r²SCAN+rVV10 gives the neutral point defect C_i in PtNi5Al6 in Cmmm (36-site supercell) an average DOS within approximately ±0.4 eV of the Fermi level of 0.353 states/eV per atom. HSE06 predicts that the (010) surface of BeZnTe2 in Cm (6.2 Å film) has a surface energy γ of 0.35 J m⁻². WC predicts that TaVPt6 in Pmm2 has an average DOS within approximately ±0.4 eV of the Fermi level of 0.726 states/eV per atom. HSE06 predicts that V2O5 in Fdd2 (remark: doubtful: it relaxed to a cell whose proportions differ from the given one's by over 8%) has a calculated largest eigenvalue gap in the neighborhood of the Fermi level of 4.465 eV and a calculated highest occupied to lowest unoccupied eigenvalue gap of 4.465 eV. When V2O5 (orthorhombic layered (Pmmn)) is measured, the optical gap is 2.3 eV (single crystal, 300 K, transmission EELS).